As$_{6}$Ba$_{3}$Ce$_{2}$U [C2/m]
functional: r²SCAN+rVV10
atomic volume: 31 A^3/atom

Mg4Ni5Sn6 [R3m]
functional: r2SCAN
atomic volume: 19 A^3/atom

Mo$_{4}$Ta$_{2}$TiW$_{2}$ [C2/m]
functional: r2SCAN
remark: metallic, and in good metals electrons carry most of the heat
bulk-to-shear modulus ratio: 2.38
longitudinal sound velocity: 5.36 km s⁻¹
transverse speed of sound: 2.78 km s⁻¹
Debye sound velocity v$_{D}$: 3.11 km s⁻¹
Θ$_{D}$: 366 K
theoretical minimum κ$_{L}$: 0.95 W m⁻¹ K⁻¹

CuLiO$_{12}$V$_{4}$ [C2]
functional: r2SCAN
V$_{zz}$ at the Li nucleus: 0.128 ×10²¹ V/m²
asymmetry parameter of the electric field gradient at Li: 0.48
absolute value of the nuclear quadrupole coupling constant of lithium: 0.124 MHz
Li NQR frequency ν$_{NQR}$ (highest line): 0.064 MHz
V$_{zz}$ at the Cu nucleus: 0.41 ×10²¹ V/m²
asymmetry parameter of the electric field gradient at Cu: 0.51

CaYZn$_{3}$ [Cmcm]
functional: r2SCAN
450 nm reflectance: 52 %
550 nm reflectance: 67 %
633 nm reflectance: 72 %
650 nm reflectance: 72 %

Cs$_{3}$NbSe$_{4}$ [Pnma]
functional: r²SCAN+rVV10
effective mass of electrons: 2.30 m₀

Pd$_{2}$Pt$_{8}$Sb [C2/m]
functional: r2SCAN
formation energy per atom: -0.1 eV/atom

BaMg5 [F-43m]
functional: r2SCAN
DOS at the Fermi level: 0.63 per eV per atom

Al$_{3}$Hf$_{3}$Rh$_{2}$ [P$\bar{6}$2m]
functional: r2SCAN
absorption cross section per particle volume (C$_{abs}$/V) for a small sphere immersed in water, 400 to 700 nm: 14 μm²/μm³
absorption cross section per particle volume (C$_{abs}$/V) for a small sphere immersed in water, 700 to 1350 nm: 4.1 μm²/μm³

RaSi2P2 [P42mc]
functional: r2SCAN
minimum Si–P interatomic distance: 2.25 Å
minimum Ra–P interatomic distance: 3.39 Å

ordered Mg$_{0.25}$Cd$_{0.75}$Cl$_{2}$ [R$\bar{3}$m]
functional: r²SCAN+rVV10
4d-projected electron count per Cd site in the occupied bands: 10
occupied Cd 4d band center relative to the valence band maximum: -6.43 eV
3p-projected electron count per Cl site in the occupied bands: 5.7
occupied Cl 3p band center relative to the valence band maximum: -1.47 eV

KTlVCl4 [I4mm]
functional: r²SCAN+U+rVV10 shifted to the HSE06 gap
threshold energy for direct absorption of 1 per micrometer: 4.00 eV
calculated absorption onset energy minus bandgap: 0.18 eV
threshold energy for direct absorption of 10 per micrometer: 5.49 eV
absorption coefficient at 589 nm from direct transitions: 0.00 per μm
theoretical maximum power conversion efficiency of a 0.5 μm thick solar cell from direct absorption: 0.0 %

La2Ge3 [Immm]
functional: r2SCAN
lightness in the CIE L*a*b* color space: 78
CIELAB a*: 1
CIELAB b*: 1
chroma C*: 1

CuLa$_{2}$Si$_{3}$Zn$_{4}$ [P$\bar{4}$m2]
functional: r2SCAN
lightness in the CIE L*a*b* color space: 78
CIELAB a*: -1
CIELAB b*: 0.00
chroma C*: 1

Al$_{3}$Er$_{2}$Ge$_{4}$ [Cmce]
functional: r2SCAN
absorption cross section per particle volume (C$_{abs}$/V) for a small sphere immersed in water, 400 to 700 nm: 9.0 μm²/μm³
absorption cross section per particle volume (C$_{abs}$/V) for a small sphere immersed in water, 700 to 1350 nm: 2.9 μm²/μm³

CsEu$_{2}$I$_{6}$K [Amm2]
functional: r²SCAN+rVV10
abs(m$_{spin}$) on Eu (SOC): 6.90 μB
total m$_{s}$ (with SOC): 13.96 μB per formula unit

O$_{7}$P$_{2}$Sn [P2$_{1}$/c]
functional: r2SCAN
average Bader volume per Sn atom: 9.4 Å3
average Bader volume per P atom: 2.8 Å3
average Bader volume per O atom: 16.3 Å3

C$_{2}$H$_{12}$FFeN$_{6}$O$_{8}$S$_{2}$ [C2/c]
functional: r²SCAN+rVV10
3d-projected electron count per Fe site in the occupied bands: 5.7
occupied Fe 3d band center relative to the valence band maximum: -4.40 eV
2p-projected electron count per C site in the occupied bands: 1.8
occupied C 2p band center relative to the valence band maximum: -5.93 eV
2p-projected electron count per O site in the occupied bands: 4.9
occupied O 2p band center relative to the valence band maximum: -3.09 eV

Ge$_{6}$Ho$_{2}$Pd [Amm2]
functional: r2SCAN
imaginary part of the interband dielectric function at 3 eV: 17
imaginary part of the interband dielectric function at 5 eV: 8.0

Na2Ti2Bi2O [I4/mmm]
functional: r2SCAN
Ti-3d N(E$_{F}$) per eV per Ti atom: 0.52
Bi-6s N(E$_{F}$) per eV per Bi atom: 0.004
Bi-6p N(E$_{F}$) per eV per Bi atom: 0.29
O-2p N(E$_{F}$) per eV per O atom: 0.032

Ag$_{3}$Ba$_{2}$Ga$_{4}$Sn [P$\bar{4}$m2]
functional: r2SCAN
5p-projected electron count per Ba site in the occupied bands: 6.0
mean energy of the filled barium 5p states measured from the Fermi level: -13.59 eV
4d-projected electron count per Ag site in the occupied bands: 9.8
mean energy of the filled silver 4d states measured from the Fermi level: -5.08 eV
4s-projected electron count per Ga site in the occupied bands: 1.4
mean energy of the filled gallium 4s states measured from the Fermi level: -5.92 eV

B$_{2}$Rh$_{5}$Sc$_{3}$ [P4/mbm]
functional: r2SCAN
V$_{zz}$ at the B nucleus: 0.24 ×10²¹ V/m²
asymmetry parameter of the electric field gradient at B: 0.66
absolute value of the nuclear quadrupole coupling constant of boron: 0.232 MHz
B NQR frequency ν$_{NQR}$ (highest line): 0.124 MHz

Au$_{2}$InY [P6$_{3}$/mmc]
functional: r2SCAN
Re(ε) at 633 nm: 0.53
imaginary dielectric function ε$_{2}$(633 nm): 12

CuGeLaN [P4/nmm]
functional: r2SCAN
absolute value of the nuclear quadrupole coupling constant of copper: 7.31 MHz
Cu NQR frequency ν$_{NQR}$ (highest line): 3.66 MHz
V$_{zz}$ at the Ge nucleus: 2.31 ×10²¹ V/m²
asymmetry parameter of the electric field gradient at Ge: 0.00
absolute value of the nuclear quadrupole coupling constant of germanium: 11.0 MHz
Ge NQR frequency ν$_{NQR}$ (highest line): 1.83 MHz

C$_{2}$H$_{7}$I$_{3}$N$_{2}$O$_{2}$ [P2$_{1}$/c]
functional: r²SCAN+rVV10
atomic volume: 16 A^3/atom
experiment: volume = 15.95 Å³/atom (100 K, diffraction)

C16H8F2N2O2 [P21/c]
functional: r²SCAN+rVV10
absolute value of the nuclear quadrupole coupling constant of nitrogen: 3.52 MHz
N NQR frequency ν$_{NQR}$ (highest line): 2.98 MHz
V$_{zz}$ at the F nucleus: 27.4 ×10²¹ V/m²
asymmetry parameter of the electric field gradient at F: 0.12

AuEu$_{2}$Ge$_{3}$ [Fmmm]
functional: r2SCAN
mass density: 8.45 g/cm^3

CoLa$_{4}$Pt [C2/c]
functional: r2SCAN
formation energy per atom: -0.4 eV/atom

Ta$_{6}$Ti$_{2}$V [C2/m]
functional: r2SCAN
absolute value of the nuclear quadrupole coupling constant of vanadium: 1.11 MHz
V NQR frequency ν$_{NQR}$ (highest line): 0.219 MHz

Y2InP [R-3m]
functional: r²SCAN+rVV10
atomic volume: 26 A^3/atom

HoBi [Fm-3m]
functional: r²SCAN+rVV10
450 nm reflectance: 41 %
550 nm reflectance: 41 %
633 nm reflectance: 41 %
650 nm reflectance: 41 %

FO$_{3}$Ti$_{2}$ [Pnnm]
functional: r²SCAN+U
convex hull distance ΔE$_{hull}$: 22 meV per atom
mass density: 4.26 g/cm^3
experiment: FO3Ti2 (rutile, P42/mnm): density = 4.26 g/cm³ (X-ray density, X-ray cell)